trigonal ordered Ga0.5Al0.5N (#156), +2% uniaxial strain along [0001] by DFT-PBEsol => lowest optical phonon at the zone centre (negative if imaginary) 114.8 cm⁻¹, mean electronic relative permittivity 5.193, long-wavelength refractive index (mean over directions) 2.279, birefringence (extraordinary less ordinary index) 0.057; vs expt.: Ga0.5Al0.5N (alloy, P63mc): electronic permittivity 4.4 (film, in the basal plane, infrared ellipsometry)